{"formula": "SiMoN₂", "sg": "P4/mmm", "xc": "PET-OMAD-S (machine-learned potential)", "elastic stiffness coefficient c11 [GPa]": 394.1, "elastic stiffness coefficient c12 [GPa]": 270.9, "elastic stiffness coefficient c13 [GPa]": 156.4, "elastic stiffness coefficient c33 [GPa]": 403.2, "elastic stiffness coefficient c44 [GPa]": -44.71}
{"formula": "CoNiCuIn", "sg": "F-43m", "xc": "PET-OMat-S (machine-learned potential)", "elastic stiffness coefficient c11 [GPa]": 124.9, "elastic stiffness coefficient c12 [GPa]": 137.7, "elastic stiffness coefficient c44 [GPa]": 62.08}
{"formula": "AgNiAsCl", "sg": "R3m", "xc": "SevenNet-0 (machine-learned potential)", "remark": "doubtful: it relaxed to a cell whose proportions differ from the given one's by over 8%", "elastic stiffness coefficient c11 [GPa]": 88.61, "elastic stiffness coefficient c12 [GPa]": 93.07, "elastic stiffness coefficient c13 [GPa]": 41.24, "elastic stiffness coefficient c33 [GPa]": 114.6, "elastic stiffness coefficient c44 [GPa]": -12.90}
{"formula": "Ba₂OTe", "sg": "R-3m", "xc": "SevenNet-0 (machine-learned potential)", "elastic stiffness coefficient c11 [GPa]": 46.50, "elastic stiffness coefficient c12 [GPa]": 60.98, "elastic stiffness coefficient c13 [GPa]": 38.32, "elastic stiffness coefficient c33 [GPa]": 85.92, "elastic stiffness coefficient c44 [GPa]": 14.37}
{"formula": "Li₂TaNbS₆", "sg": "R3", "xc": "PET-OMat-S (machine-learned potential)", "remark": "doubtful: the cell is unstable against strain in DFT", "elastic stiffness coefficient c11 [GPa]": 72.76, "elastic stiffness coefficient c12 [GPa]": 33.49, "elastic stiffness coefficient c13 [GPa]": 28.43, "elastic stiffness coefficient c33 [GPa]": 83.51, "elastic stiffness coefficient c44 [GPa]": -0.79}
{"formula": "PbSnPSb", "sg": "R3m", "xc": "PET-MAD-S 1.6+D3(BJ) (machine-learned potential)", "elastic stiffness coefficient c11 [GPa]": 54.42, "elastic stiffness coefficient c12 [GPa]": 20.63, "elastic stiffness coefficient c13 [GPa]": 10.00, "elastic stiffness coefficient c33 [GPa]": 25.63, "elastic stiffness coefficient c44 [GPa]": -1.63}
{"formula": "Pb2HfTiO6", "sg": "Fm-3m", "xc": "DFT-PBE", "elastic stiffness coefficient c11 [GPa]": 298.9, "elastic stiffness coefficient c12 [GPa]": 105.3, "m_h* (harmonic average over directions) [mₑ]": 0.447}
{"formula": "Ag₂Li₂OI₂", "sg": "I4/mmm", "xc": "SevenNet-0 (machine-learned potential)", "elastic stiffness coefficient c11 [GPa]": 62.07, "elastic stiffness coefficient c12 [GPa]": 21.49, "elastic stiffness coefficient c13 [GPa]": 15.76, "elastic stiffness coefficient c33 [GPa]": 31.35, "elastic stiffness coefficient c44 [GPa]": -3.53}
{"formula": "bcc cobalt metal", "xc": "DFT-PBE", "remark": "doubtful: the cell is unstable against strain in DFT", "elastic stiffness coefficient c11 [GPa]": 180.5, "elastic stiffness coefficient c12 [GPa]": 206.4, "elastic stiffness coefficient c44 [GPa]": 131.9}
{"formula": "K₅CuSe₃", "sg": "P-62m", "xc": "SevenNet-l3i5 (machine-learned potential)", "elastic stiffness coefficient c11 [GPa]": 28.35, "elastic stiffness coefficient c12 [GPa]": 26.23, "elastic stiffness coefficient c13 [GPa]": 2.38, "elastic stiffness coefficient c33 [GPa]": 40.04, "elastic stiffness coefficient c44 [GPa]": -2.37}
{"formula": "PtIr₃Si₄", "sg": "P4mm", "xc": "PET-OMat-S (machine-learned potential)", "elastic stiffness coefficient c11 [GPa]": 196.7, "elastic stiffness coefficient c12 [GPa]": 248.0, "elastic stiffness coefficient c13 [GPa]": 153.9, "elastic stiffness coefficient c33 [GPa]": 310.2, "elastic stiffness coefficient c44 [GPa]": 90.82}
{"formula": "tin(II) selenide (SnSe)", "sg": "P4/nmm", "xc": "rev-vdW-DF2", "remark": "doubtful: the cell is unstable against strain in DFT", "elastic stiffness coefficient c11 [GPa]": 20.65, "elastic stiffness coefficient c12 [GPa]": 69.06, "elastic stiffness coefficient c13 [GPa]": 16.26, "elastic stiffness coefficient c33 [GPa]": 25.69, "elastic stiffness coefficient c44 [GPa]": 4.13}
{"formula": "B2 TaRu", "sg": "Pm-3m", "xc": "DFT-PBE", "remark": "doubtful: the cell is unstable against strain in DFT", "elastic stiffness coefficient c11 [GPa]": 121.5, "elastic stiffness coefficient c12 [GPa]": 318.5, "elastic stiffness coefficient c44 [GPa]": 83.63}
{"formula": "RbAu₃AsI", "sg": "P3m1", "xc": "PET-OMat-S (machine-learned potential)", "elastic stiffness coefficient c11 [GPa]": 13.43, "elastic stiffness coefficient c12 [GPa]": 15.43, "elastic stiffness coefficient c13 [GPa]": 6.49, "elastic stiffness coefficient c33 [GPa]": 8.16, "elastic stiffness coefficient c44 [GPa]": -12.43}
{"formula": "KNbS₃", "sg": "R3m", "xc": "MACE-MPA-0+D3(BJ) (machine-learned potential)", "elastic stiffness coefficient c11 [GPa]": 77.47, "elastic stiffness coefficient c12 [GPa]": 47.37, "elastic stiffness coefficient c13 [GPa]": 34.70, "elastic stiffness coefficient c33 [GPa]": 75.95, "elastic stiffness coefficient c44 [GPa]": -0.82}
{"formula": "niobium metal (Nb)", "sg": "Fm-3m", "xc": "WC", "remark": "doubtful: the cell is unstable against strain in DFT", "elastic stiffness coefficient c11 [GPa]": -22.20, "elastic stiffness coefficient c12 [GPa]": 272.9, "elastic stiffness coefficient c44 [GPa]": -62.77}
{"formula": "Co₄InBi", "sg": "P-6m2", "xc": "SevenNet-0 (machine-learned potential)", "elastic stiffness coefficient c11 [GPa]": 101.0, "elastic stiffness coefficient c12 [GPa]": 204.6, "elastic stiffness coefficient c13 [GPa]": 78.81, "elastic stiffness coefficient c33 [GPa]": 247.5, "elastic stiffness coefficient c44 [GPa]": 9.81}
{"formula": "YAl₂N₃", "sg": "P-3m1", "case": "at the lattice parameters of YSc₂N₃", "xc": "PET-MAD-S 1.6 (machine-learned potential)", "elastic stiffness coefficient c11 [GPa]": 250.7, "elastic stiffness coefficient c12 [GPa]": 89.86, "elastic stiffness coefficient c13 [GPa]": -7.16, "elastic stiffness coefficient c33 [GPa]": 361.8, "elastic stiffness coefficient c44 [GPa]": 48.77}
{"formula": "rock-salt potassium iodide", "xc": "SevenNet-0+D3(BJ) (machine-learned potential)", "elastic stiffness coefficient c11 [GPa]": 28.05, "elastic stiffness coefficient c12 [GPa]": -0.02, "elastic stiffness coefficient c44 [GPa]": -2.89, "experiment": "C11 27.1 GPa (cubic, single crystal, 300 K), C12 4.26 GPa (rock salt, single crystal), C44 3.64 GPa (cubic, single crystal, 300 K)"}
{"formula": "Sr₂ZrVS₆", "sg": "P-3m1", "xc": "SevenNet-0 (machine-learned potential)", "elastic stiffness coefficient c11 [GPa]": 62.87, "elastic stiffness coefficient c12 [GPa]": 35.58, "elastic stiffness coefficient c13 [GPa]": 19.94, "elastic stiffness coefficient c33 [GPa]": 84.48, "elastic stiffness coefficient c44 [GPa]": -10.25}
{"formula": "fluorite-type titanium dihydride", "xc": "DFT-PBE", "remark": "doubtful: the cell is unstable against strain in DFT", "elastic stiffness coefficient c11 [GPa]": 132.1, "elastic stiffness coefficient c12 [GPa]": 148.5, "elastic stiffness coefficient c44 [GPa]": -2.74}
{"formula": "YMoSi", "sg": "P4/nmm", "xc": "DFT-PBEsol", "remark": "doubtful: the cell is unstable against strain in DFT", "elastic stiffness coefficient c11 [GPa]": 147.7, "elastic stiffness coefficient c12 [GPa]": 167.7, "elastic stiffness coefficient c13 [GPa]": 69.35, "elastic stiffness coefficient c33 [GPa]": 211.6, "elastic stiffness coefficient c44 [GPa]": 80.55}
{"formula": "wurtzite CdSe", "sg": "P63mc", "xc": "SCAN", "elastic stiffness coefficient c11 [GPa]": -92.38, "elastic stiffness coefficient c12 [GPa]": 208.6, "elastic stiffness coefficient c13 [GPa]": 38.75, "elastic stiffness coefficient c33 [GPa]": 81.36, "elastic stiffness coefficient c44 [GPa]": 12.00, "experiment": "C11 74 GPa (single crystal, 298 K), C12 45.16 GPa (hexagonal, single crystal, 298 K), C13 39.3 GPa (hexagonal, point group 6mm, single crystal), C33 83.55 GPa (hexagonal, single crystal, 298 K), C44 13.2 GPa (at room temperature, on a single crystal)"}
{"formula": "KNaNb2O6", "sg": "R3", "xc": "SevenNet-0 (machine-learned potential)", "elastic stiffness coefficient c11 [GPa]": 163.0, "elastic stiffness coefficient c12 [GPa]": 57.93, "elastic stiffness coefficient c13 [GPa]": 52.69, "elastic stiffness coefficient c33 [GPa]": 182.0, "elastic stiffness coefficient c44 [GPa]": 10.58}
{"formula": "Nb₂Se₅", "sg": "I4/mmm", "xc": "SevenNet-l3i5 (machine-learned potential)", "elastic stiffness coefficient c11 [GPa]": 52.97, "elastic stiffness coefficient c12 [GPa]": 55.30, "elastic stiffness coefficient c13 [GPa]": 31.55, "elastic stiffness coefficient c33 [GPa]": 44.50, "elastic stiffness coefficient c44 [GPa]": 5.89}
{"formula": "MgCuPBr", "sg": "P4/mmm", "xc": "PET-OMat-S (machine-learned potential)", "elastic stiffness coefficient c11 [GPa]": 63.13, "elastic stiffness coefficient c12 [GPa]": 89.64, "elastic stiffness coefficient c13 [GPa]": 42.32, "elastic stiffness coefficient c33 [GPa]": 138.4, "elastic stiffness coefficient c44 [GPa]": 30.00}
{"formula": "Ru₆GeSi", "sg": "R-3m", "xc": "PET-OMat-S (machine-learned potential)", "elastic stiffness coefficient c11 [GPa]": 370.4, "elastic stiffness coefficient c12 [GPa]": 245.4, "elastic stiffness coefficient c13 [GPa]": 140.4, "elastic stiffness coefficient c33 [GPa]": 319.4, "elastic stiffness coefficient c44 [GPa]": -809.3}
{"formula": "fcc platinum", "xc": "GFN1-xTB (tight binding)", "elastic stiffness coefficient c11 [GPa]": 196.4, "elastic stiffness coefficient c12 [GPa]": 191.7, "elastic stiffness coefficient c44 [GPa]": -23.23, "experiment": "C11 346.7 GPa (cubic, single crystal), C12 251 GPa (cubic, single crystal, 298 K), C44 76.5 GPa (fcc)"}
{"formula": "Mg₂Pb₃As₃", "sg": "P4mm", "xc": "MACE-MPA-0 (machine-learned potential)", "elastic stiffness coefficient c11 [GPa]": 57.35, "elastic stiffness coefficient c12 [GPa]": 36.83, "elastic stiffness coefficient c13 [GPa]": 41.39, "elastic stiffness coefficient c33 [GPa]": 53.71, "elastic stiffness coefficient c44 [GPa]": -3.00}
{"formula": "hafnium germanate (HfGeO₄)", "sg": "P-4m2", "xc": "DFT-PBE", "remark": "doubtful: the cell is unstable against strain in DFT", "elastic stiffness coefficient c11 [GPa]": 238.8, "elastic stiffness coefficient c12 [GPa]": 259.6, "elastic stiffness coefficient c13 [GPa]": 72.84, "elastic stiffness coefficient c33 [GPa]": 179.1, "elastic stiffness coefficient c44 [GPa]": -659.9}
{"formula": "gamma-tin(IV) nitride", "xc": "DFT-PBEsol", "remark": "doubtful", "elastic stiffness coefficient c11 [GPa]": 263.5, "elastic stiffness coefficient c12 [GPa]": 133.1, "Poisson's ratio (Hill)": 0.265, "v_L (polycrystal) [km s⁻¹]": 6.448}
{"formula": "Ti", "sg": "Im-3m", "xc": "DFT-PBE", "remark": "doubtful: the cell is unstable against strain in DFT", "elastic stiffness coefficient c11 [GPa]": 92.29, "elastic stiffness coefficient c12 [GPa]": 113.8, "elastic stiffness coefficient c44 [GPa]": 41.01}